DFT results

compound & space group & system & functional & remark & result & experiment \\
\hline
1T-HfSe2 & P-3m1 & - & DFT (LDA) & - & frequency of the lowest Γ-point optical mode (negative values denote imaginary frequencies) 93.80 cm⁻¹ & - \\
cubic PbHfO3 & - & - & DFT-r2SCAN & - & average electron effective mass 0.29 m_e & - \\
ZrSi5C2Ge4 & Cm & - & rSCAN & doubtful: it includes the strain energy of another functional's geometry & E_form 0.11 eV per atom & - \\
YAl2GaN4 & Cmmm & +3% biaxial strain in the (010) plane & DFT-PBE & - & volume per atom 10.8 Å³ per atom & - \\
CuAgAl2Se4 & I-4 & -2% biaxial strain in the (001) plane & DFT-PBEsol & - & hole eff. mass (directional harmonic avg.) 0.340 m_e; total energy per atom referenced to zero strain 4.006 meV per atom; average of the two in-plane principal stresses (tension taken as positive) -1.413 GPa & - \\
LaRu3SiSb & P-6m2 & - & PET-OMAD-S (machine-learned potential) & - & E_form -0.41 eV per atom & - \\
α-cristobalite SiO2 & P41212 & -1.2% uniaxial strain along [100] & DFT-PBE & - & average electron effective mass 0.67 m_e & SiO2 (amorphous): electron mass = 0.5 m_e (film, tunnelling effective mass, thermally grown thin oxide, Fowler-Nordheim tunnelling) \\
GaAl2PAs2 & P3m1 & at 1.5 GPa & HSE06@PBE & - & calculated minimum direct band gap 2.333 eV & - \\
rocksalt ZrC & - & - & DFT-r2SCAN & without LO-TO splitting & top zone-centre optical mode 404 cm⁻¹ & zone-centre TO phonon = 13 THz (zone-centre optical mode, TO and LO not distinguished) \\
MnP-type NiSi & - & - & DFT (LDA) & - & volume per atom 11.5 Å³ per atom & volume = 12.09 Å³/atom (diffraction) \\
Fe5Pd2PtNi2 & P4mm & - & DFT (LDA) & - & calculated VBM–CBM gap 0.00 eV & - \\
Ga2Al4PAs5 & Cm & - & WC & doubtful: it includes the strain energy of another functional's geometry & E_form -0.41 eV per atom & - \\
CdZnO2 & Pmc21 & Pm order with 67% unlike pairs & DFT-PBEsol & - & calculated density 6.266 g cm⁻³; nearest-neighbor distance averaged over all atoms 2.025 Å & - \\
AuNi2 & I4/mmm & spins ferromagnetic & DFT-PBEsol & - & volume per atom 12.6 Å³ per atom & - \\
BaAlBO3F2 & P-62c & - & PET-OMAD-S+D3(BJ) (machine-learned potential) & - & volume per atom 11.7 Å³ per atom & BaAlBO3F2 (P63/m): volume = 12.12 Å³/atom (diffraction) \\
Ni4InGaAl2 & Pmmm & - & PET-OMat-S (machine-learned potential) & - & volume per atom 13.0 Å³ per atom & - \\